DFT-r2SCAN gives molybdenum at the titanium position (site 1 of 2) in D024 TiPt3 [P63/mmc] (1 in 8) an a of 5.544 Å, a cell length c of 9.073 Å, a ⟨d⟩ from the doped site to its 12 NNs of 2.774 Å and a ΔV/V (per-atom volumes) of 0.154 %. DFT-PBEsol gives hafnium at the copper position in AgCu2PS4 [Pmn21] (12.5% Hf) an a of 7.485 Å, a b-axis length of 6.139 Å, a cell length c of 6.429 Å, a ⟨d⟩ from the doped site to its 4 NNs of 2.470 Å and a ΔV/V (per-atom volumes) of 2.876 %. DFT-r2SCAN gives sulfur at the oxygen position in Hg2OCl [P-1] (1 in 8) an a of 6.017 Å, a b-axis length of 6.876 Å, a cell length c of 9.651 Å, a ⟨d⟩ from the doped site to its 4 NNs of 2.528 Å and a ΔV/V (per-atom volumes) of 3.168 %. DFT-PBEsol predicts that a (110) slab of Sc2CoGa (about 9 Å thick) (remark: not the ground state) has an a of 4.524 Å, a b-axis length of 6.398 Å, a mean nearest-neighbour distance of 2.539 Å and a height difference Δz between the highest and lowest atoms of 7.161 Å. DFT-r2SCAN gives chlorine at the selenium position in chalcopyrite CuBSe2 (1 in 16) an a of 5.297 Å, a cell length c of 9.770 Å and a ΔV/V (per-atom volumes) of 1.364 %. DFT-r2SCAN gives palladium at the copper position in Ti3Co2Cu3 [P-62m] (1 in 9) an a of 6.572 Å, a cell length c of 2.844 Å, a ⟨d⟩ from the doped site to its 12 NNs of 2.740 Å and a ΔV/V (per-atom volumes) of 0.586 %. DFT-r2SCAN gives hafnium at the titanium position in MgScTiS4 [Imma] (1 in 4) an a of 7.403 Å, a b-axis length of 7.522 Å, a cell length c of 10.57 Å, a ⟨d⟩ from the doped site to its 6 NNs of 2.550 Å and a ΔV/V (per-atom volumes) of 1.151 %. DFT-r2SCAN predicts that phosphorus at the antimony position in Au7AgIn2Sb2 [C2/m] (1 in 4) has an a of 5.618 Å, a b-axis length of 5.617 Å, a cell length c of 16.84 Å, a ⟨d⟩ from the doped site to its 5 NNs of 2.753 Å and a ΔV/V (per-atom volumes) of -2.034 %. DFT-r2SCAN gives Mg2Y3 [P4/mmm] an a of 3.762 Å, a cell length c of 20.48 Å, a mass density of 3.612 g/cc, a mean nearest-neighbour distance of 3.328 Å and a smallest interatomic separation of 3.291 Å. DFT-r2SCAN predicts that nitrogen at the boron position in alpha-MoB2 [P6/mmm] (6.25% N) has an a of 3.007 Å, a cell length c of 3.428 Å, a ⟨d⟩ from the doped site to its 3 NNs of 1.651 Å and a ΔV/V (per-atom volumes) of 2.472 %. DFT-r2SCAN predicts that chromium at the manganese position in Na2MnTeO6 [R3] (1 in 4) has an a of 5.119 Å, a cell length c of 15.84 Å, a ⟨d⟩ from the doped site to its 6 NNs of 1.928 Å and a ΔV/V (per-atom volumes) of 0.311 %. DFT-r2SCAN gives ordered In0.125Ga0.875Sb [Pmm2] an a of 4.376 Å, a b-axis length of 8.760 Å and a cell length c of 12.35 Å. DFT-HSE06 gives K2HgSeTe [P21/m] an a of 8.512 Å, a b-axis length of 4.567 Å, a cell length c of 10.43 Å, a mass density of 4.172 g/cc, a mean nearest-neighbour distance of 2.865 Å and a conventional unit cell angle β of 107.6 deg. DFT-r2SCAN gives yttrium at the tungsten position in delta-WN (1 in 18) an a of 2.868 Å and a ⟨d⟩ from the doped site to its 6 NNs of 2.318 Å. DFT-r2SCAN gives HfNbNiGe2 [C2/m] an a of 9.646 Å, a b-axis length of 3.899 Å and a cell length c of 9.458 Å. DFT-r2SCAN gives Ge substituting for P in KAg2PSe4 [I-42m] (1 in 4) an a of 7.030 Å, a cell length c of 8.396 Å, a ⟨d⟩ from the doped site to its 4 NNs of 2.347 Å and a ΔV/V (per-atom volumes) of -0.539 %. DFT-r2SCAN predicts that TiTe [I41md] has an a of 3.651 Å and a cell length c of 12.73 Å. DFT-PBEsol predicts that La2Mn2CGe2 [C2/m] has an a of 11.10 Å, a b-axis length of 4.076 Å, a cell length c of 7.235 Å, a mass density of 7.178 g/cc, a mean nearest-neighbour distance of 2.220 Å and a conventional unit cell angle β of 129.6 deg. DFT-r2SCAN gives zinc at the gallium position in a sheet of HgGaTeI (1 in 9) an a of 4.184 Å, a height difference Δz between the highest and lowest atoms of 5.662 Å, a ⟨d⟩ from the doped site to its 4 NNs of 2.629 Å and a relative change in area per atom of 1.009 %. DFT-r2SCAN gives CsInBr2 [C2/c] an a of 10.51 Å, a b-axis length of 9.575 Å, a cell length c of 8.155 Å, a mass density of 3.987 g/cc, a mean nearest-neighbour distance of 3.104 Å and a conventional unit cell angle β of 124.1 deg. DFT-r2SCAN gives zinc at the gallium position in hexagonal GaP (1 in 18) an a of 3.832 Å, a cell length c of 6.346 Å, a ⟨d⟩ from the doped site to its 4 NNs of 2.349 Å and a ΔV/V (per-atom volumes) of -0.314 %. DFT-r2SCAN predicts that cadmium at the aluminum position in PtNi3Al4 [I4/mmm] (1 in 16) has an a of 4.116 Å, a cell length c of 11.95 Å, a ⟨d⟩ from the doped site to its 14 NNs of 2.779 Å and a ΔV/V (per-atom volumes) of 1.560 %. DFT-r2SCAN gives tungsten at the titanium position (site 3 of 3) in Ti3PtSi4 [Pm] (1 in 12) an a of 4.887 Å, a b-axis length of 3.715 Å, a cell length c of 6.474 Å, a ⟨d⟩ from the doped site to its 7 NNs of 2.605 Å and a ΔV/V (per-atom volumes) of -0.263 %. DFT-r2SCAN gives Ta2Mo3C2N3 [P3m1] an a of 2.922 Å and a cell length c of 14.21 Å. Measurements on Ru7B3 (P63mc) find a = 7.467, c = 4.713 Å (hexagonal Ru7B3, X-ray diffraction). DFT-r2SCAN gives Ru7B3 [P63mc] an a of 7.461 Å and a cell length c of 4.703 Å. DFT-r2SCAN predicts that aluminum at the platinum position (next to 8 Pt and 4 W) in WPt6Ni [P4/mmm] (1 in 24) has an a of 3.932 Å, a cell length c of 7.663 Å, a ⟨d⟩ from the doped site to its 12 NNs of 2.726 Å and a ΔV/V (per-atom volumes) of -0.017 %. DFT-r2SCAN predicts that La6Ni2In2SbS13 [P3] (remark: not the ground state) has an a of 10.26 Å and a cell length c of 6.496 Å. DFT-r2SCAN predicts that yttrium at the zirconium position in a sheet of ZrSnSe4 (1 in 4) has an a of 6.668 Å, a b-axis length of 7.714 Å, a height difference Δz between the highest and lowest atoms of 3.281 Å, a ⟨d⟩ from the doped site to its 6 NNs of 2.849 Å and a relative change in area per atom of 0.502 %. DFT-PBEsol predicts that iridium at the cobalt position in TaRuCoAl [F-43m] (1 in 8) has an a of 6.045 Å, a ⟨d⟩ from the doped site to its 8 NNs of 2.662 Å and a ΔV/V (per-atom volumes) of 1.042 %. DFT-r2SCAN gives Hg substituting for Ga in L12 Fe3Ga [Pm-3m] (12.5% Hg) an a of 3.665 Å, a ⟨d⟩ from the doped site to its 12 NNs of 2.657 Å and a ΔV/V (per-atom volumes) of 2.025 %. DFT-r2SCAN predicts that molybdenum at the aluminum position in B2 NiAl (1 in 16) has an a of 2.873 Å, a ⟨d⟩ from the doped site to its 8 NNs of 2.493 Å and a ΔV/V (per-atom volumes) of 1.252 %. DFT-r2SCAN gives MgZn3Sn2O8 [Imm2] an a of 6.019 Å, a b-axis length of 6.229 Å and a cell length c of 8.681 Å.